We ran r²SCAN on a silver substitutional on magnesium (AgMg) in MgRhZn in I4mm (site fraction 1/9) and found that its cell length a is 3.132 Å, its lattice parameter c is 9.081 Å, its mean dopant–neighbour distance over the 14 closest atoms is 2.894 Å and its volume change per atom is -0.314 %.
When Fe3Sn in P6_3/mmc is calculated with HSE, the density of states within about 0.4 eV of the Fermi energy is 0.334 states/eV per atom, the spin polarisation of the electronic states near the Fermi level is -26.56 % and the highest spin magnetic moment among all atomic sites is 2.933 μ_B. In experiments on it, the ordered moment is 2.27 μB (single crystal, for Fe, 2 K, SQUID saturation magnetisation per Fe).
We ran r²SCAN+rVV10 on BaMnS4Y in P2_1/m and found that its density of states within about 0.4 eV of the Fermi energy is 0.233 states/eV per atom, its spin polarisation of the electronic states near the Fermi level is 99.63 % and its highest spin magnetic moment among all atomic sites is 3.409 μ_B.
When a gold substitutional on tungsten (AuW) in strontium tungstate in C2/c (site fraction 1/4) is calculated with MS1, the calculated maximum bandgap in the neighbourhood of the Fermi energy is 1.480 eV and the calculated gap between the highest occupied and lowest unoccupied levels is 0.183 eV.
We ran HSE on neutral silver on the gold site (AgAu) (next to 4 Ag and 8 Au) in AgAu2 in I4_1/amd (24-atom host supercell, Au-rich regime) (remark: doubtful: it includes the strain energy of another functional's geometry) and found that its defect formation enthalpy ΔHf is 0.07 eV.
When a tungsten substitutional on tantalum (WTa) in A15 SnTa3 (site fraction 1/24) is calculated with r²SCAN+SOC (remark: doubtful: it includes the strain energy of another functional's geometry), the substitution energy E_sub is 0.33 eV.
We ran GGA-PBEsol on a (100) slab of AgIn4 in I4/m (t_film = 10.3 Å) and found that its average nearest-neighbour interatomic distance is 2.954 Å, its vertical distance between the film's topmost and bottommost nuclei is 9.581 Å and its smallest interatomic separation is 2.825 Å.
When Nb2SnTi in P4_2/mmc is calculated with r²SCAN, the density of states within about 0.4 eV of the Fermi energy is 1.164 states/eV per atom.
We ran r²SCAN on Al2CeZn2 in I4/mmm and found that its density of states within about 0.2 eV of the Fermi energy is 0.440 states/eV per atom, its spin polarisation of the electronic states near the Fermi level is 34.06 % and its highest spin magnetic moment among all atomic sites is 0.945 μ_B.
We ran GGA-PBEsol on a neutral vacant gold site (VAu) in AuBiO6Sr2 in C2/m (50-atom supercell, referenced to the pure elements) and found that its defect formation enthalpy ΔHf is 5.21 eV.
We ran r²SCAN on Dy substituting for Lu in Lu2Sn2O7 in Fd-3m (1 in 8) and found that its cell spin magnetic moment is 5 μ_B and its highest spin magnetic moment among all atomic sites is 4.835 μ_B.
When a neutral vacant gallium site (VGa) (site 2 of 5) in AlAsGa5N5 in P3m1 (48-atom host supercell) is calculated with r²SCAN (remark: doubtful), the cell spin magnetic moment is 0.124 μ_B and the highest spin magnetic moment among all atomic sites is 0.014 μ_B.
When a substitutional cadmium dopant (CdAl) in aluminum in I4/mmm (site fraction 1/36) is calculated with r²SCAN, the substitution energy E_sub is 0.75 eV.
When the (001) surface of Ta11Ru in Immm (20.6 Å film) is calculated with r²SCAN, the WF is 4.84 eV.
When a phosphorus substitutional on selenium (PSe) (site 2 of 2) in Ba5SSe4 in Immm (site fraction 1/20) is calculated with HSE, the calculated gap between the highest occupied and lowest unoccupied levels is 1.317 eV, the cell spin magnetic moment is 1 μ_B and the highest spin magnetic moment among all atomic sites is 0.714 μ_B.
When neutral scandium on the magnesium site (ScMg) in Mg2ScZn9 in C2/m (36-atom supercell, referenced to the pure elements) is calculated with PET-OMat-S (machine-learned potential), the defect formation enthalpy ΔHf is -0.93 eV.
When lithium triniobate in P1 is calculated with HSE, the calculated maximum bandgap in the neighbourhood of the Fermi energy is 3.837 eV and the calculated gap between the highest occupied and lowest unoccupied levels is 3.837 eV. In experiments on LiNb3O8 (P21/c), the band gap is 3.71 eV (powder, diffuse reflectance).
We ran HSE on a (101) slab of Ge4Pd5Pt4 in I4/m (t_film = 11.1 Å) (remark: doubtful: it includes the strain energy of another functional's geometry) and found that its surface energy is 1.31 J/m2.
When a (110) film of PdPtScZr (around 9 Å in thickness) is calculated with r²SCAN, the density of states within about 0.2 eV of the Fermi energy is 0.857 states/eV per atom.
We ran N12-SX on a neutral Zn-on-Cd antisite in CdZn5S6 in Cm (48-atom cell) and found that its calculated maximum bandgap in the neighbourhood of the Fermi energy is 3.260 eV and its calculated gap between the highest occupied and lowest unoccupied levels is 3.260 eV.
When a neutral vacant rhodium site (VRh) (11-fold site) in As3Rh6SbSr in P-6m2 (33-atom host supercell) is calculated with r²SCAN, the density of states within about 0.4 eV of the Fermi energy is 0.472 states/eV per atom.
We ran HSE on GeO4Ra2 in I4/mmm and found that its enthalpy of formation is -2.23 eV per atom.
When Cu2GeS2Se in Cc is calculated with r²SCAN+D3(BJ)-ATM, the mixing energy relative to Cu2GeSe3 and Cu2GeS3 in the Cc structure is 11.09 meV/atom.
We ran GAM on the (11-20) surface of BeHfSi in P63/mmc (5.5 Å film) and found that its WF is 4.39 eV.